Calculated properties

formula & symmetry & system & theory & remark & result & experiment \\
\hline
Ta5SbAs3 & Cm & +2% biaxial strain in the (001) plane & DFT (r2SCAN) & - & average DOS within approximately ±0.2 eV of the Fermi level 0.346 states/eV per atom & - \\
CdMnSeTe & P3m1 & - & DFT (PBE) & doubtful: the average over energy may be far from the value at the Fermi level itself, and can even change the other way & average DOS within approximately ±0.2 eV of the Fermi level 0.053 states/eV per atom; spin polarisation in the vicinity of the Fermi level -19.01 % & - \\
CsCl-type ZnLa & Pm-3m & - & rev-vdW-DF2 & - & average DOS within approximately ±0.2 eV of the Fermi level 1.049 states/eV per atom; mean Fermi speed 4.156 10⁵ m/s & - \\
IrWO5 & Amm2 & - & DFT (PBE) & - & average DOS within approximately ±0.2 eV of the Fermi level 0.243 states/eV per atom & - \\
HfTiC2 & R-3m & - & PW91 & - & average DOS within approximately ±0.2 eV of the Fermi level 0.148 states/eV per atom & - \\
IrCu & Cmmm & using the CoCu cell parameters & DFT (PBEsol) & - & average DOS within approximately ±0.2 eV of the Fermi level 0.856 states/eV per atom; mean Fermi speed 4.409 10⁵ m/s & - \\
ZrSnTe4 & P-3m1 & - & LDA (VWN) & - & average DOS within approximately ±0.2 eV of the Fermi level 0.388 states/eV per atom & - \\
VSnS2Se2 & P3m1 & - & DFT (PBE) & - & average DOS within approximately ±0.2 eV of the Fermi level 0.397 states/eV per atom; spin polarisation in the vicinity of the Fermi level 74.40 %; maximum atom-resolved spin moment 1.526 μ_B & - \\
HfN & P63/mmc & at a pressure of 10 GPa & LAK & - & average DOS within approximately ±0.2 eV of the Fermi level 0.239 states/eV per atom & - \\
HfCrCN & R3m & on the lattice of HfWCN & vdW-DF-cx & - & average DOS within approximately ±0.2 eV of the Fermi level 0.457 states/eV per atom; mean Fermi speed 2.946 10⁵ m/s; spin polarisation in the vicinity of the Fermi level 57.67 %; maximum atom-resolved spin moment 2.538 μ_B & - \\
LiPdGa2 & Fm-3m & biaxially strained by +2.4% in the (001) plane, cell otherwise fixed & DFT (PBE) & - & average DOS within approximately ±0.2 eV of the Fermi level 0.266 states/eV per atom; mean Fermi speed 9.961 10⁵ m/s & - \\
ZrWGe & P3m1 & - & SCAN & - & average DOS within approximately ±0.2 eV of the Fermi level 0.487 states/eV per atom; mean Fermi speed 3.971 10⁵ m/s & - \\
Cu3Ge & P-6m2 & - & RPBE & - & average DOS within approximately ±0.2 eV of the Fermi level 0.313 states/eV per atom & - \\
HfTi2NbSi4 & Pmmm & - & DFT-LDA & - & average DOS within approximately ±0.2 eV of the Fermi level 0.580 states/eV per atom & - \\
rock salt ZrN & Fm-3m & - & DFT (PBE) & - & average DOS within approximately ±0.2 eV of the Fermi level 0.342 states/eV per atom; mean Fermi speed 9.956 10⁵ m/s; arithmetic mean of the Voigt and Reuss shear moduli 151.5 GPa; VRH-averaged elastic modulus E 378.3 GPa; C11 533.5 GPa; C12 108.9 GPa & shear modulus 157 GPa (cubic rocksalt), Young's modulus 510 GPa (fcc), C11 471 GPa (295 K, neutron scattering), C12 88 GPa (rock salt) \\
MoAg & Cmmm & -2% biaxial strain in the (100) plane & DFT (PBEsol) & - & average DOS within approximately ±0.2 eV of the Fermi level 0.725 states/eV per atom; mean Fermi speed 5.511 10⁵ m/s & - \\
hcp Fe & P63/mmc & [11-20] axis strained uniaxially by -1.5% & PW91 & doubtful & average DOS within approximately ±0.2 eV of the Fermi level 1.279 states/eV per atom; mean Fermi speed 3.587 10⁵ m/s; energy relative to the unstrained structure 3.474 meV/atom; uniaxial tensile stress (negative in compression) -7.249 GPa & - \\
ZnSnPAs & R3m & - & WC & - & average DOS within approximately ±0.2 eV of the Fermi level 0.127 states/eV per atom & - \\
CuO & P42/mmc & at a pressure of 8 GPa & vdW-DF-cx & - & average DOS within approximately ±0.2 eV of the Fermi level 0.569 states/eV per atom; mean Fermi speed 2.906 10⁵ m/s & - \\
SrCuZnGe2 & I-4m2 & +0.75% equibiaxial strain in (001) & DFT (PBE) & - & average DOS within approximately ±0.2 eV of the Fermi level 0.253 states/eV per atom; energy relative to the unstrained structure 0.885 meV/atom; average in-plane normal stress (+ tensile, − compressive) 0.869 GPa & - \\
rock-salt ScS & Fm-3m & +1.5% biaxial strain in the (110) plane & DFT (r2SCAN) & - & average DOS within approximately ±0.2 eV of the Fermi level 0.526 states/eV per atom; mean Fermi speed 7.242 10⁵ m/s; energy relative to the unstrained structure 4.335 meV/atom; average in-plane normal stress (+ tensile, − compressive) 2.788 GPa & - \\
MnPd2Ni & Pmm2 & - & optB88-vdW & - & average DOS within approximately ±0.2 eV of the Fermi level 1.143 states/eV per atom; mean Fermi speed 2.343 10⁵ m/s; spin polarisation in the vicinity of the Fermi level 0.12 %; maximum atom-resolved spin moment 3.491 μ_B & - \\
NiCu & Pm-3m & - & rSCAN & doubtful & average DOS within approximately ±0.2 eV of the Fermi level 1.194 states/eV per atom; spin polarisation in the vicinity of the Fermi level -73.36 % & - \\
WGa2B2 & Imm2 & - & DFT (PBE) & doubtful & average DOS within approximately ±0.2 eV of the Fermi level 0.073 states/eV per atom & - \\